Computed values

| formula | space group | system | functional | remark | result | experiment |
|---|---|---|---|---|---|---|
| LuAl3O6 | R3 | - | mBJ | - | calculated bandgap 7.1 eV | - |
| thallium tantalum sulfide TlTaS3 | Pnma | [100] axis strained uniaxially by +2.25% | PBEsol | - | ΔE vs. the undeformed cell 0.652 meV atom⁻¹; uniaxial stress (tension positive) 0.494 GPa | - |
| SnO | Pmn21 | - | optB86b-vdW | - | cell volume per atom 19 A^3/atom | SnO (P4/nmm): volume 17.46 Å³/atom (diffraction) |
| yttrium cobalt manganese oxide Y2CoMnO6 | P-6m2 | - | MACE-MPA-0 (machine-learned potential) | without LO-TO splitting | maximum zone-center phonon frequency (no LO-TO splitting) 732 cm^-1 | Y2CoMnO6 (P21/c): highest zone-centre phonon 634 cm⁻¹ (polycrystal, 10 K, Raman) |